First-principles data

r2SCAN+rVV10 run on K3Na(SO4)2 [P-3m1] finished: shear modulus = 26 GPa, Young's modulus = 65 GPa
DFT (r2SCAN) run on ordered ZnSe0.75S0.25 [P-43m] finished: net moment = 0.00 μB/atom
DFT (r2SCAN) run on Ga2SiS [I-42d] finished: volume = 21.5 Å³/atom
DFT (r2SCAN) run on AmO6Sr2Ti [P4/mmm] finished: energy of formation = -3.13 eV/atom
DFT (r2SCAN) run on (10-10)-oriented CaCoIO6 surface [P312], non-spin-polarized (remark: may be polar) finished: surface energy = 1.32 J/m2
r2SCAN+rVV10, with independent particles run on BaHg2Tl2 [P42/mnm] finished: film's extinction coefficient k at 248 nm = 2.04, film's refractive index n at 248 nm = 0.76
r2SCAN+rVV10 run on orthorhombic LaScO3 [Pnma] finished: volume = 13.2 Å³/atom; vs measured: volume = 13.31 Å³/atom (diffraction)
r2SCAN+rVV10 run on Ni3S2Tl2 [R-3m] finished: plasma frequency along a = 3.08 eV, plasma frequency along b = 3.08 eV, plasma frequency along c = 2.37 eV, highest plasma frequency of any direction = 3.08 eV
DFT (r2SCAN) run on Sc6Sn2O [P-3m1] finished: energy of formation = -1.16 eV/atom
r2SCAN with the coupling to phonons run on LaMg3Rh [P21/m] finished: Sommerfeld coefficient γ in r2SCAN, with any correction for spin-orbit coupling = 7.31 mJ/(mol K²)
Slack's formula on r2SCAN's elastic constants run on B2GaO6Sc [R-3] finished: lattice thermal conductivity at 300 K by Slack's formula = 18.1 W/(m K)
r2SCAN+rVV10 run on Mg3MnSe4 [P-43m], (110) surface finished: surface energy = 0.64 J/m2
DFT (r2SCAN) run on Ag2GeMgO4 [I-4] (remark: without LO-TO splitting) finished: top optical phonon = 771 cm-1
hybrid DFT (HSE06) run on TbGa3(BO3)4 [R32] (remark: 4f levels left out) finished: calculated least direct gap = 7.02 eV, calculated band gap with spin-orbit coupling = 6.74 eV
DFT (r2SCAN) run on pseudowollastonite-type O3SiSr finished: lattice thermal conductivity in its best direction at 300 K by the Boltzmann equation in r2SCAN = 3.72 W/(m K)
r2SCAN+rVV10 run on NaCu4As2 [R-3m], (0001) surface finished: surface energy = 0.61 J/m2